First-principles data

VRh3 [Pm-3m] (+1.5% uniaxial strain along [111], other dimensions held) was studied in MACE-MPA-0 (machine-learned potential), where its energy difference ΔE with respect to the unstrained lattice equals 4.676 meV atom⁻¹ and its uniaxial tensile stress (negative in compression) equals 7.023 GPa.
NaCdIrH6 [F-43m] (at 7.5 GPa) was studied in r²SCAN+SOC, where its cell volume per atom equals 8.4 Å³/atom.
Within vdW-DF3-opt2, Mg2CdZnO4 [P-4m2] is found to have a cell volume per atom of 13.0 Å³/atom.
Within HSE06+D3, HfMo2O8 [P-3m1] (remark: doubtful: two programs disagree under rVV10) is found to have a c-axis lattice parameter of 6.110 Å.
MoAs2 [Fd-3m] was studied in PET-MAD-S 1.6 (machine-learned potential), where its cell volume per atom equals 52.7 Å³/atom. When MoAs2 (C2) is measured, the volume is 16.77 Å³/atom (diffraction).
Within optB86b-vdW, TeSe2 [C2/m] (+2% uniaxial strain along [001]) (remark: doubtful: it relaxed to a cell whose proportions differ from the given one's by over 8%) is found to have a cell volume per atom of 26.9 Å³/atom.
La4Pt2Cu5Ag [Fmm2] was studied in HSE06, where its density of states N(E) averaged over approximately EF ± 0.4 eV equals 0.533 states/eV per atom.
In3GaP3As [Pm] (-2.25% biaxial strain in the (001) plane) was studied in HSE06, where its computed lowest direct band-gap energy E_dir equals 1.235 eV, its energy difference ΔE with respect to the unstrained lattice equals 11.30 meV atom⁻¹ and its mean in-plane stress (negative in compression) equals -3.272 GPa.
Pd4InGaAl4 [C2/m] was studied in optB86b-vdW, where its density of states N(E) averaged over approximately EF ± 0.2 eV equals 0.262 states/eV per atom.
InAl4SbAs4 [Imm2] (+1.5% biaxial strain in the (001) plane) was studied in TM, where its cell volume per atom equals 25.1 Å³/atom.
Ca2Os2Ge2C [C2/m] was studied in r²SCAN+SOC, where its cell volume per atom equals 18.1 Å³/atom.
Within r2SCAN, La2CF2 [P-3m1] is found to have a cell volume per atom of 18.2 Å³/atom.
Cd3SnSe4 [I-42m] was studied in HSE06, where its lowest q = 0 optical phonon frequency ν_opt (minus sign if imaginary) equals 38.21 1/cm.
CsCl-type RhIn [Pm-3m] (-3% biaxial strain in the (001) plane) was studied in BEEF-vdW, where its computed band-gap energy equals 0.00 eV.
LaCoP [I41md] (+1.6% biaxial strain in the (001) plane, other dimensions held) was studied in r2SCAN (remark: without LO-TO splitting), where its maximum zone-center phonon frequency (no LO-TO splitting) equals 296 1/cm.
Within r2SCAN, MgHg2S3 [Cmc21] (remark: without LO-TO splitting) is found to have a maximum zone-center phonon frequency (no LO-TO splitting) of 347 1/cm.
Within SevenNet-0 (machine-learned potential), CoPt2Cu [Pmmm] is found to have a VRH shear modulus G of 56.24 GPa, a VRH-averaged elastic modulus E of 154.0 GPa, a Voigt-Reuss-Hill Poisson ratio ν_VRH of 0.369, a speed of sound (longitudinal, polycrystalline) of 4.211 km s⁻¹, a transverse elastic wave velocity in the polycrystal of 1.916 km s⁻¹ and a θD from elastic constants of 267.5 K.
Zn4Se3Te [Cm] was studied in Stillinger-Weber (force field) (remark: without LO-TO splitting), where its maximum zone-center phonon frequency (no LO-TO splitting) equals 324 1/cm.
NbTi2Mo [Fm-3m] was studied in r2SCAN, where its density equals 7.182 g/cm^3, its mean NN distance equals 2.775 Å, its lattice parameter a equals 6.409 Å and its average of the 8 shortest interatomic distances from the Ti site equals 2.775 Å.
Within HSE06, ScTiNO2 [I212121] is found to have a formation energy per atom of -2.73 eV/atom.
NbWAsP [Imm2] was studied in PET-OMat-S (machine-learned potential), where its formation energy per atom equals -0.47 eV/atom.
Ti2As [I4/mmm] was studied in HISS (remark: without LO-TO splitting), where its maximum zone-center phonon frequency (no LO-TO splitting) equals 411 1/cm.
Within HSE06, Mg6PdIn2 [P-62m] is found to have a density of states N(E) averaged over approximately EF ± 0.2 eV of 0.303 states/eV per atom.
SrZn2Cl5F [Cm] was studied in AM05 (remark: doubtful: it includes the strain energy of another functional's geometry), where its enthalpy of mixing ΔH_mix from the C2/m end members SrZn2F6 and SrZn2Cl6 equals 36.48 meV atom⁻¹.
Pt6CdAg3 [Pm] was studied in HSE06, where its computed band-gap energy equals 0.00 eV.
Hf3Zn2In [P4/mmm] (+1% uniaxial strain along [001]) was studied in HSE06, where its lowest q = 0 optical phonon frequency ν_opt (minus sign if imaginary) equals 61.21 1/cm.
Ni2Si3 [P63/mmc] was studied in PBEsol, where its resistivity ρ at 300 K equals 9.4 μΩ-cm.
Within PBEsol, La4RuIrAg2 [Pm] is found to have a formation energy per atom of -0.38 eV/atom.
Ti4AuAg [P4/mmm] was studied in PBEsol, where its elastic modulus C33 equals 169.2 GPa, its elastic modulus C44 equals 87.77 GPa, its directionally averaged bare plasma frequency equals 3.675 eV, its in-plane Drude plasma frequency equals 3.619 eV, its free-carrier plasma energy in the c direction equals 3.783 eV and its direction-averaged ρλ equals 16.12 10⁻¹⁶ Ω m².
Within PET-OMAD-S (machine-learned potential), PtAu [R-3m] (on the lattice of PtPd) (remark: without LO-TO splitting) is found to have a maximum zone-center phonon frequency (no LO-TO splitting) of 221 1/cm.
Within r2SCAN, Na3Ag3As2 [R-3m] is found to have a formation energy per atom of -0.35 eV/atom.
MgZn2S2Se [I-4m2] was studied in SOGGA, where its CBM effective mass equals 0.17 m0.